First-principles data

compound	space group	system	method	theoretical bandgap energy [eV]	experimental value
ordered Ga₀.₇₅Al₀.₂₅As	Amm2, orthorhombic	-	HSE06@PBE	1.1	Ga0.75Al0.25As (alloy, F-43m): band gap 1.81 eV (film, 300 K, direct, reflectivity)
BaTiO3	Amm2	-	PBE	2.2	BaTiO3 (tetragonal, P4mm): band gap 3.3 eV
cubic CsSnBr3	Pm-3m	-	SCAN	0.7	-
zinc-blende gallium phosphide	-	-	HSE06	2.2	band gap 2.26 eV (300 K)
pyrite-type magnesium ditelluride	-	-0.75% equibiaxial strain in (111)	rSCAN	1.3	-
ordered Hf₀.₅Zr₀.₅O₂	P4̄m2, tetragonal	-	GLLB-SC	7.4	-
YBiIn₂O₆	P3̄m1, trigonal	+3% equibiaxial strain in (0001)	PBEsol	1.5	-
KS	P-62m	-	PBEsol+D3	1.4	-